DFT results

| crystal | symmetry | method | mean atomic volume [Å³/atom] | experiment |
|---|---|---|---|---|
| AgCuS (silver copper sulfide) | No. 62 | DFT-PBEsol | 17 | AgCuS (Pmc21): volume = 17.63 Å³/atom (120 K, diffraction) |